Computed values

| compound | symmetry | case | functional | remark | result | measured |
|---|---|---|---|---|---|---|
| orthorhombic CsNO3 | No. 59 | +1% biaxial strain in the (100) plane | PET-MAD-S 1.6 (machine-learned potential) | - | volume 18 Å³ per atom | unstrained CsNO3 (P31): volume 17.70 Å³/atom (diffraction) |
| Sc2InN3 | Cmcm | - | HSE06 | - | calculated band gap 1.8 eV | - |
| cubic CaHfF6 | No. 225 | - | HSE06 | - | calculated smallest direct gap 9.525 eV | - |
| orthorhombic Mg3La3CuAu2Zn3 | No. 44 | - | GGA-PBEsol | - | bulk modulus 67 GPa | - |
| monoclinic TaP2 | No. 12 | - | LDA | - | volume 15 Å³ per atom | - |
| monoclinic PtGaF6 | No. 12 | - | vdW-DF3-opt1 | doubtful: it includes the strain energy of another functional's geometry | formation energy -1.8 eV per atom | - |
| orthorhombic TiFe2Co2Au | No. 44 | - | MACE-MPA-0 (machine-learned potential) | - | transverse speed of sound in a polycrystal 2.713 km/s; elastic Debye temperature 384.2 K | - |
| Zn3PdAg | C2/c | - | LDA | doubtful: it includes the strain energy of another functional's geometry | formation energy -0.3 eV per atom | - |
| tetragonal Sc3HgGa2 | No. 123 | - | r2SCAN+D3(BJ) | - | density of states within about 0.2 eV of the Fermi level 0.553 states/eV per atom | - |
| rhombohedral ordered Cd0.25Zn0.75O | No. 160 | - | r²SCAN | - | lowest optical phonon at the zone centre (negative if imaginary) 40.15 cm⁻¹ | - |
| tetragonal Ti5Mo4Al | No. 123 | - | HSE06 | - | volume 16 Å³ per atom | - |
| cubic Co7In | No. 225 | - | HSEsol | - | volume 12 Å³ per atom | - |
| cubic ZnPt | No. 221 | - | optB88-vdW | - | volume 15 Å³ per atom | ZnPt (P4/mmm): volume 14.40 Å³/atom (diffraction) |
| triclinic BeAg2GeTe3Se | No. 1 | on the lattice of BeAg2SnTe3Se | r²SCAN | - | mean distance to the nearest neighbour 2.503 Å; mean distance from the Ge site to its 4 nearest neighbours 2.606 Å | - |
| H6O2ICl | R3m | - | sX-LDA | - | volume 13 Å³ per atom | - |
| rhombohedral Zr2TiFe3 | No. 166 | - | r²SCAN | doubtful | magnetic moment 0.6 μB per atom | - |
| FeIr3 | P4/mmm | +0.75% biaxial strain in the (001) plane | PBEsol+SOC | - | density of states within about 0.4 eV of the Fermi level 1.098 states/eV per atom; largest spin moment on one atom 2.303 μB; largest orbital moment on one atom, in size 0.108 μB | - |
| orthorhombic BaMgSe2 | No. 63 | - | HSE06 | - | calculated band gap 2.8 eV | - |
| NiAgCu2 | I-4m2 | - | GGA-PBEsol | - | elastic constant C13 148.2 GPa; elastic constant C33 203.5 GPa; elastic constant C44 80.09 GPa; Drude plasma energy (mean over directions) 6.130 eV; Drude plasma energy (in the basal plane) 6.050 eV; Drude plasma energy (along c) 6.288 eV | - |
| orthorhombic Ti4NiPd | No. 65 | - | GGA-PBEsol | without LO-TO splitting | highest zone-center phonon 320 cm⁻¹ | - |
| hexagonal Cu3Sb | No. 194 | - | MACE-MPA-0 (machine-learned potential) | - | volume 15 Å³ per atom | - |
| Cu2ZnSiS2Te2 | C2 | - | vdW-DF-C09 | - | volume 22 Å³ per atom | - |
| tetragonal KAgSe | No. 129 | +5.4% shear strain between [001] and [110] | HSE06 | - | calculated band gap 1.4 eV | - |
| trigonal Hf2SnS3Te3 | No. 156 | - | LDA | - | formation energy -0.9 eV per atom | - |